Simulation summary

## MgCd3Te4 (Amm2), Bi_Cd (site 1 of 2), 8.33% Bi
MGGAC results
computed width of the largest electronic gap close to E_F: 0.953 eV
computed E_gap (HOMO-LUMO): 0.760 eV

## Ba3Cr2S6 (R-3c), Ba_i^0, 44-atom cell
DFT-HSE06 results
remark: not the ground state
computed width of the largest electronic gap close to E_F: 1.819 eV
computed E_gap (HOMO-LUMO): 1.819 eV
net μ_spin per cell: 26 μB
maximum local spin moment: 3.534 μB

## RbCaCl3 (rubidium calcium chloride) (R3c), v_Ca^0, 40-atom cell
r²SCAN+D3(BJ) results
computed width of the largest electronic gap close to E_F: 5.947 eV
computed E_gap (HOMO-LUMO): 0.000 eV

## Rb2HfClBr5 (I4mm), Br_Cl^0, 36-atom cell
DD-r²SCANH results
computed width of the largest electronic gap close to E_F: 5.847 eV
computed E_gap (HOMO-LUMO): 5.847 eV

## NaCaCrH6 (F-43m), v_Cr^0, 36-atom cell
DFT-HSE06 results
remark: doubtful: the moment doesn't fit the electron count, so bands are partly filled on this k-mesh
computed width of the largest electronic gap close to E_F: 2.864 eV
computed E_gap (HOMO-LUMO): 0.000 eV
net μ_spin per cell: 8.25 μB
maximum local spin moment: 2.219 μB

## Cu3N (Pm-3m), Na substituting for Cu, 1 in 24
PBEsol+U results
computed width of the largest electronic gap close to E_F: 0.838 eV
computed E_gap (HOMO-LUMO): 0.838 eV
observed: undoped Cu3N (anti-ReO3, Pm-3m): optical gap 1.92 eV (UV-vis absorption)

## CsBiO2 (C2/c), Sb_Bi, 1 in 8
WC results
computed width of the largest electronic gap close to E_F: 2.243 eV
computed E_gap (HOMO-LUMO): 2.243 eV

## CaLa2SnO6 (R-3)
DFT-HSE06 results
computed width of the largest electronic gap close to E_F: 5.762 eV
computed E_gap (HOMO-LUMO): 5.762 eV

## RbMgCl3 (rubidium magnesium chloride) (Pm-3m), Sb_Mg, 1 in 7
DFT-PBEsol results
computed width of the largest electronic gap close to E_F: 3.418 eV
computed E_gap (HOMO-LUMO): 0.000 eV

## HPbSeBr (C2/m), Te_Br, 1 in 6
optB88-vdW results
computed width of the largest electronic gap close to E_F: 1.336 eV
computed E_gap (HOMO-LUMO): 0.000 eV

## wurtzite gallium phosphide (P6_3mc), Al_Ga, 1 in 24
DFT-HSE06 results
computed width of the largest electronic gap close to E_F: 2.222 eV
computed E_gap (HOMO-LUMO): 2.222 eV
observed: GaP (P63mc): band gap 2.19 eV (nanostructure, film, 10 K, photoluminescence excitation)

## In2Ga2P3As (P1)
GW (G0W0@r²SCAN) results
computed width of the largest electronic gap close to E_F: 1.213 eV
computed E_gap (HOMO-LUMO): 1.213 eV

## InAlP2 (Cm)
r²SCAN+D3(BJ) results
computed width of the largest electronic gap close to E_F: 1.835 eV
computed E_gap (HOMO-LUMO): 1.835 eV
observed: Al0.5In0.5P (alloy, F-43m): smallest direct gap 2.61 eV (film, 6e+17 carriers per cm³, p-type cladding layer in laser structure, photoreflectance)

## Ni2GeO4 (Fd-3m)
SOGGA11-X results
computed width of the largest electronic gap close to E_F: 6.232 eV
computed E_gap (HOMO-LUMO): 6.232 eV
maximum local spin moment: 1.749 μB
observed: ordered moment 2.2 μB (cubic, for Ni, 4.2 K)

## rhombohedral bismuth selenide (R-3m), Sb_Se (3-fold site), 1 in 21
HSE06+D3(BJ) results
computed width of the largest electronic gap close to E_F: 0.480 eV
computed E_gap (HOMO-LUMO): 0.000 eV
observed: undoped Bi2Se3 (rhombohedral, R-3m): band gap 0.3 eV (single crystal)

## Mg3Cd3Zn2O8 (Amm2)
SOGGA11-X results
computed width of the largest electronic gap close to E_F: 4.046 eV
computed E_gap (HOMO-LUMO): 4.046 eV

## Cu3NbS2Te2 (Cmm2), Cl_Te, 1 in 8
DFT-HSE06 results
remark: doubtful
computed width of the largest electronic gap close to E_F: 0.962 eV

## Cd6HgTe7 (R3m), Te_Cd^0 (site 5 of 6), 42-atom cell
TASK results
computed width of the largest electronic gap close to E_F: 0.725 eV
computed E_gap (HOMO-LUMO): 0.725 eV

## MgCdZn6S8 (P-42m)
mBJ results
computed width of the largest electronic gap close to E_F: 3.624 eV
computed E_gap (HOMO-LUMO): 3.624 eV

## Cd2HgZn3S6 (Pm), Cl substituting for S (site 4 of 6), 8.33% Cl
DFT-r2SCAN results
computed width of the largest electronic gap close to E_F: 1.253 eV
computed E_gap (HOMO-LUMO): 0.000 eV

## Ag2CdGeS4 (Pna2_1)
DFT-HSE06 results
computed width of the largest electronic gap close to E_F: 2.024 eV
computed E_gap (HOMO-LUMO): 2.024 eV
observed: band gap 2.32 eV (orthorhombic, Pna2_1)

## VOF2 (P21/c), Cl substituting for O, 1 in 8
PBEsol+U results
remark: doubtful
computed width of the largest electronic gap close to E_F: 1.617 eV

## Ga7N2P5 (I-4m2), Cd_Ga (site 4 of 4), 2.86% Cd
DFT-HSE06 results
computed width of the largest electronic gap close to E_F: 0.876 eV
computed E_gap (HOMO-LUMO): 0.000 eV

## Al5NP4 (I-4), v_Al^0 (next to 4 P), 30-atom cell
GW (G0W0@r²SCAN) results
computed width of the largest electronic gap close to E_F: 0.946 eV
computed E_gap (HOMO-LUMO): 0.946 eV